Computed values

formula & symmetry & case & theory & remark & result & measured \\
\hline
Mo1 S1 Te1 & Cm, #8 & sheet, number of layers: 1 & PBE0@PBE & - & CBM depth below vacuum 3.28 eV & - \\
ThWB4 & Cmmm & La substituting for Th, 1 in 4 & PBEsol & - & D(E) averaged from about 0.4 eV below to about 0.4 eV above E_F 0.281 states/eV per atom & - \\
Ga3 Se1 Te2 & C2/m, #12 & Fe on the Ga site (Fe(Ga)) (next to 1 Ga, 2 Se and 1 Te), 1 in every 18 substituted & HSE06 & doubtful: the step to a band edge, which was taken from another method's bands, may not hold here & theoretical largest energy gap near the Fermi level 1.206 eV; theoretical E_LUMO − E_HOMO 1.206 eV & Ga3 Se1 Te2 (alloy, C2/m): band gap 1.78 eV (nanostructure, room-temperature photoluminescence) \\
ordered Sb2S1.5Se1.5 & Pmc21, #26 & - & HSE06 & - & theoretical largest energy gap near the Fermi level 1.308 eV; theoretical E_LUMO − E_HOMO 1.308 eV & Sb2S1.5Se1.5 (alloy, Pnma): band gap 1.33 eV (nanostructure, optical absorption) \\